First-principles data

Formula	Space group	System	expt.	Functional	Result
TiBaS3	Cmmm, No. 65	on the lattice of BaHfS3	unstrained TiBaS3 (hexagonal room-temperature phase, P63cm): band gap 0.3 eV (300 K, scanning tunnelling spectroscopy)	hybrid DFT (HSE06)	calculated band gap E_g 0.7 eV
Nb5Ru	P4/mmm	-	-	DFT-PBEsol	DOS near E_F (about ±0.2 eV) 0.780 states/eV per atom; Hill-averaged shear modulus G_H 56.77 GPa; Hill-averaged Young's modulus 156.1 GPa; elastic stiffness coefficient c11 299.4 GPa; elastic stiffness coefficient c12 186.5 GPa; elastic stiffness coefficient c13 142.7 GPa